First-principles data

TlCl in Fm-3m was studied in PET-OMat-S (machine-learned potential), where its average volume per atom equals 35 Å³ per atom. In the lab, TlCl (Pm-3m) shows a volume of 29.68 Å³/atom (diffraction). Within GGA-PBE, ordered MgSe$_{0.25}$Te$_{0.75}$ in P3m1 (-0.5% (0001) biaxial strain) is found to have an average volume per atom of 32 Å³ per atom.